Simulation summary

[LDA] antifluorite magnesium stannide (Fm-3m, no. 225), cell parameters taken from Mg2Pb (remark: without LO-TO splitting): highest optical phonon frequency at Γ = 210 cm-1 [measured: unstrained Mg2Sn (antifluorite, Fm-3m): highest zone-centre phonon 221 cm⁻¹ (ceramic, 300 K, Raman spectroscopy)]